Q: What does DFT-PBEsol give for LaMnNP in P4/nmm (-1.5% isotropic strain within the (001) plane)?
A: The magnetization M is 0.40 μ_B/atom.

Q: What does DFT-HSE06 give for copper selenite in P21/m (at the lattice parameters of AgSeO3)?
A: The magnetization M is 0.20 μ_B/atom.
In experiments on unstrained CuSeO3 (Pnma), the saturation moment per atom is 0.14 μB (powder, magnetometry).

Q: What does LDA (VWN) give for Hf2CoAl3 in P63/mmc?
A: The magnetization M is 0.00 μ_B/atom.

Q: What does HSE12s give for MnRu2Ga in R-3m (-1.5% biaxial strain in the (10-10) plane)?
A: The magnetization M is 0.10 μ_B/atom.

Task: estimate the DFT-PBEsol result for ErRu2GeC in Cmcm.
Answer: magnetization M 0.54 μ_B/atom

Q: What does DFT (LDA) give for UGeSe in I4/mmm?
A: The magnetization M is 0.54 μ_B/atom.

Q: What does HSEsol give for MnSbS2Br in C2/m (-2% isotropic strain within the (001) plane)?
A: The magnetization M is 1.00 μ_B/atom.

Task: estimate the DFT-PBEsol result for Zr4FeN2 in Cmcm (ferromagnetic order).
Answer: magnetization M 0.01 μ_B/atom